Simulation summary

Calculations on α-magnesium sesquicarbide (ε_biax = -1.2% in the (001) plane) with r2SCAN yield a unit-cell edge length a of 5.200 Å, a length of lattice vector b of 6.326 Å, a c-axis length of 3.756 Å, a ρ_calc of 2.275 g/cc, an average nearest-neighbor distance of 1.663 Å and a min. C–1NN distance of 1.321 Å. In the lab, Mg2C3 (Pnnm) shows a = 5.279 Å (powder X-ray diffraction, on the paper's own axes). In the lab, unstrained Mg2C3 (Pnnm) shows a density of 2.21 g/cm³ (X-ray density).
Calculations on InGa3AlP5 (No. 160) with GFN1-xTB (tight binding) yield a wavenumber of the lowest-lying optical phonon at the Brillouin zone centre (negative if imaginary) of 43.31 cm^-1.
Calculations on ZrSi2C3 (No. 44) with PBEsol yield a wavenumber of the lowest-lying optical phonon at the Brillouin zone centre (negative if imaginary) of 167.2 cm^-1, an orientation-averaged phonon thermal conductivity at 300 K of 32.66 W/m-K and an isotopically pure lattice thermal conductivity κ_pure at 300 K, averaged over x, y and z of 34.87 W/m-K.
With sX-LDA, we obtain for SnSb2S2Te2 (R3m) (remark: doubtful: the gap is so narrow that the bands may be crossed or inverted) a calculated minimum direct band gap of 0.164 eV.
With r2SCAN, we obtain for Ti4Pt4GeSi3 (No. 121) a hole effective mass (harmonic mean over directions) of 0.683 m_e.
Calculations on Ti3PbB (Pm-3m) (on the lattice of Ti3GaB) with LDA yield an electronic DOS in a window of about ±0.2 eV centered on the Fermi energy of 0.716 states/eV per atom and a largest local magnetic moment (spin contribution) of 0.000 μ_B.
Calculations on BaRh2GeAs (No. 107) (ε_biax = -1.5% in the (001) plane) with r2SCAN (remark: without LO-TO splitting) yield a highest optical phonon frequency at Γ of 272 cm^-1.
Calculations on TaNbGe (Fmmm) (on the lattice of TaNbSi) with PBEsol yield an electronic DOS in a window of about ±0.2 eV centered on the Fermi energy of 0.669 states/eV per atom.
Calculations on In3Ga2N4As (R3m) (+2.25% uniaxial strain along [0001]) with PET-OMAD-S (machine-learned potential) yield a volume per atom of 16 Å^3/atom.
With PBEsol, we obtain for YCd2AsO6 (R3) a wavenumber of the lowest-lying optical phonon at the Brillouin zone centre (negative if imaginary) of 79.68 cm^-1, an average high-frequency dielectric constant of 4.800, an orientationally averaged refractive index in the long-wavelength limit of 2.191 and an optical anisotropy Δn (ne − no) of -0.059.
With HISS, we obtain for zincblende aluminum phosphide (No. 216) a calculated electronic band gap of 2.6 eV. Measurements on it find a band gap of 2.45 eV (300 K, indirect).
With vdW-DF3-opt2, we obtain for Ca2AlTaO6 (No. 148) a calculated minimum direct band gap of 4.301 eV.
With HSE06, we obtain for MgHgSe2 (No. 31) a volume per atom of 26 Å^3/atom.
With HSE06, we obtain for AlB3P2As2 (No. 156) (ε_biax = -2% in the (0001) plane) an electronic DOS in a window of about ±0.2 eV centered on the Fermi energy of 0.161 states/eV per atom.
With PBEsol, we obtain for niobium pentoxide (No. 12) a calculated minimum direct band gap of 2.761 eV. In the lab, Nb2O5 (orthorhombic, Pbam) shows a band gap of 3.5 eV.
With PBEsol, we obtain for HfCoAl5 (No. 123) an electrical resistivity at 300 K of 11 uOhm cm.
Calculations on Mo4W5 (P-3m1) (+3% shear strain between [1-100] and [0001]) with r2SCAN (remark: without LO-TO splitting) yield a highest optical phonon frequency at Γ of 262 cm^-1.
With SevenNet-0 (machine-learned potential), we obtain for PtCu2Al (No. 216) a wavenumber of the lowest-lying optical phonon at the Brillouin zone centre (negative if imaginary) of 112.4 cm^-1.
Calculations on Sc2O3 (C2/m) with HSE06 yield a wavenumber of the lowest-lying optical phonon at the Brillouin zone centre (negative if imaginary) of 102.5 cm^-1.
Calculations on CN (No. 58) (-4.5% equibiaxial strain in (010), other strain components zero) with PET-OMat-S (machine-learned potential) (remark: without LO-TO splitting) yield a highest optical phonon frequency at Γ of 1467 cm^-1. Experiment gives unstrained CN (Pbca) a highest zone-centre phonon of 2340 cm⁻¹ (20 K, Raman spectroscopy).
Calculations on CsRbCaCl4 (No. 107) (+2.4% equibiaxial strain in (001), other strain components zero) with r2SCAN yield an average high-frequency dielectric constant of 2.354, an orientationally averaged refractive index in the long-wavelength limit of 1.534 and an optical anisotropy Δn (ne − no) of 0.002.
Calculations on ZnInAlSe3Te (No. 1) with r2SCAN yield a ρ_calc of 4.938 g/cc, an average nearest-neighbor distance of 2.480 Å, a unit-cell edge length a of 5.713 Å, a length of lattice vector b of 5.729 Å, a c-axis length of 7.043 Å and a mean bond length between the In site and its 4 nearest neighbours of 2.655 Å.
Calculations on Rh6SnSb (No. 225) with TPSS yield a heat of formation of -0.3 eV per atom.
Calculations on Mg5S2Te3 (No. 119) (shear strain of +3.6% between the [110] and [001] directions) with PBEsol yield a static dielectric constant κ of 8.